compound	symmetry	case	method	remark	result	observed
YTeBr	Pmmn	-	HSE06+D3	-	theoretical band gap 2.06 eV	-
(010)-oriented In2HfSiO7 surface	Cm	13.2 Å film	DFT-HSE06	-	theoretical band gap 4.21 eV	-
Mg2MnAu9	P4/mmm	-	r2SCAN+rVV10	doubtful	density of states within about 0.4 eV of the Fermi level 0.290 states/eV per atom	-
Co5NiSe8	I-4m2	neutral Se vacancy (next to 4 Co), 28-atom cell, from the pure elements	DFT-PBEsol	-	formation energy 3.39 eV	-
YSc3In2N6	C2	-	DFT-HSE06	-	theoretical widest gap near the Fermi level 2.589 eV; theoretical gap between filled and empty levels 2.589 eV	-
AgTlS	Pnma	neutral Tl_i defect, 24-atom cell, from the pure elements	DFT-HSE06	doubtful: it includes the strain energy of another functional's geometry	formation energy 1.66 eV	-
Te2O3F2	P-1	-	HSE06+D3	-	lattice constant a 5.225 Å; lattice constant b 6.230 Å; lattice constant c 6.981 Å; density 5.393 g/cm³; mean distance to the nearest neighbour 1.902 Å; mean distance from F to its nearest neighbour 1.954 Å	a = 5.153, b = 6.257, c = 6.888 Å (single crystal, single-crystal X-ray diffraction, on the paper's own axes)
Ag2HfCl6	P-31m	two-dimensional crystal, 4 layers	HSE06+D3	-	cleavage energy 0.15 J/m2	-
Ba3Au3Ag2	Cmcm	(010) surface, 11.6 Å film	DFT (LDA)	doubtful: it includes the strain energy of another functional's geometry	surface energy 0.71 J/m2	-
(110)-oriented MnSn4Te5 surface	I4	13.8 Å film	r2SCAN+rVV10	not the ground state; doubtful: it includes the strain energy of another functional's geometry	surface energy 0.37 J/m2	-
Nb5S4	I4/m	-	DFT-PBEsol	-	lowest optical phonon at the zone centre (negative if imaginary) 144.4 cm⁻¹	-
Sr2AuBi	Fm-3m	-	DFT-PBEsol	-	formation energy -0.84 eV/atom	-